- trigonal HfSi<sub>5</sub>C<sub>6</sub> (space group P3m1): SevenNet-l3i5+D3(BJ) (machine-learned potential) incompressibility 195 GPa
- molybdenum(IV) telluride, isolated sheet, +1.5% uniaxial strain in its plane, at right angles to a shortest lattice vector, other dimensions held: DFT-PBE ΔE vs. the undeformed cell 2.190 meV/atom, σ<sub>2D</sub> (uniaxial, tensile positive) 1.306 N/m
- InGa4P4Sb (space group R3m), +1% uniaxial strain along [0001]: DFT-PBEsol cell parameter a 3.994 Å, length of lattice vector c 49.67 Å, theoretical density 4.641 g/cm³, average nearest-neighbor distance 2.406 Å, shortest In–neighbor distance in the first coordination shell 2.500 Å, maximum first-shell In–neighbour separation r<sub>max</sub> 2.555 Å
- PbTe (space group P63/mmc): DFT-PBE E − E<sub>rocksalt</sub> 36.03 meV/atom
- orthorhombic palladium nickel germanide PdNiGe<sub>2</sub> (space group Pmc2<sub>1</sub>): SevenNet-l3i5 (machine-learned potential) V/N 15.1 Å3/atom
- galena (lead monosulfide): DFT-PBE (remark: without LO-TO splitting) highest phonon wavenumber at q = 0 (without LO–TO splitting) 44 1/cm; vs experimental value: highest zone-centre phonon 65 cm⁻¹ (at 300 K)
- monoclinic iridium nickel ruthenium silicide IrNi<sub>2</sub>RuSi<sub>4</sub> (space group Pm), at 6 GPa: DFT-r2SCAN density of states within about 0.2 eV of the Fermi energy 0.303 states/eV per atom
- LiNbO3 (space group C2/m): SevenNet-0 (machine-learned potential) V/N 12.6 Å3/atom; vs experimental value: LiNbO3 (R3c): volume 10.62 Å³/atom (diffraction)